Simulation summary

MgHf3N4 (I4/mmm), +1.5% uniaxial strain along [001] by r2SCAN meta-GGA -> a 4.453 Å, cell parameter along the c axis 9.110 Å, volumetric mass density 11.32 g/cc, average nearest-neighbor distance 2.226 Å, d_min(Mg–first shell) 2.226 Å, largest Mg–ligand distance in the first coordination shell 2.258 Å
CoVO4 (Cmmm, No. 65), (100) in-plane biaxial strain of +2% by r2SCAN meta-GGA -> a 6.122 Å, unit-cell edge length b 6.372 Å, cell parameter along the c axis 2.885 Å, volumetric mass density 5.131 g/cc, average nearest-neighbor distance 1.878 Å, d_min(O–first shell) 1.859 Å
C6H4BCl3N2Se (C2/m, No. 12), pressurized to 3 GPa by r²SCAN+D3(BJ) -> a 14.75 Å, unit-cell edge length b 6.611 Å, cell parameter along the c axis 9.658 Å, volumetric mass density 2.401 g/cc, average nearest-neighbor distance 1.341 Å, d_min(C–first shell) 1.074 Å [lab value: C6H4BCl3N2Se (C2/m): a = 15.302, b = 7.259, c = 10.037 Å (single crystal, single-crystal X-ray diffraction, on the paper's own axes)]
Cs2TlCl5 (I4mm, No. 107), +0.75% strain applied along the [110] axis by HSE06 hybrid DFT -> a 7.927 Å, cell parameter along the c axis 9.845 Å, volumetric mass density 3.476 g/cc, average nearest-neighbor distance 2.801 Å, d_min(Cl–first shell) 2.455 Å, largest Cl–ligand distance in the first coordination shell 2.555 Å
Sr2Cu2HfSe5 (C2/m) by r2SCAN meta-GGA -> a 13.55 Å, unit-cell edge length b 4.031 Å, cell parameter along the c axis 9.567 Å, volumetric mass density 6.206 g/cc, average nearest-neighbor distance 2.569 Å, conventional unit-cell parameter β 116.2 °
KLaSn2O6 (I-42m, No. 121), (001) in-plane biaxial strain of +2% by r2SCAN meta-GGA -> a 5.785 Å, cell parameter along the c axis 8.150 Å, volumetric mass density 6.227 g/cc, average nearest-neighbor distance 2.174 Å, d_min(O–first shell) 2.038 Å, largest O–ligand distance in the first coordination shell 2.095 Å
RbCuC2 (P42/mmc) by HSE06 hybrid DFT -> a 4.943 Å, volumetric mass density 2.765 g/cc, average nearest-neighbor distance 1.913 Å [lab value: a = 4.926, c = 8.285 Å (diffraction)]
Pt3Cu4 (R3m, No. 160), (0001) in-plane biaxial strain of -2% by r2SCAN meta-GGA -> a 2.639 Å, cell parameter along the c axis 45.60 Å, volumetric mass density 15.21 g/cc, average nearest-neighbor distance 2.583 Å, d_min(Pt–first shell) 2.639 Å, largest Pt–ligand distance in the first coordination shell 2.944 Å